- hexagonal potassium selenide (P63/mmc, hexagonal), at 0.5 GPa: PET-OMAD-S (machine-learned potential) mean atomic volume 30.0 Å³ per atom; vs experiment: K2Se (Fm-3m) at ambient pressure: volume 37.69 Å³/atom (diffraction)
- BaNiO3-type barium titanium sulfide: HSE03 (remark: doubtful: the step to a band edge, which was taken from another method's bands, may not hold here) theoretical VBM–CBM gap 0.00 eV; vs experiment: band gap 0.27 eV (lowest infrared absorption edge)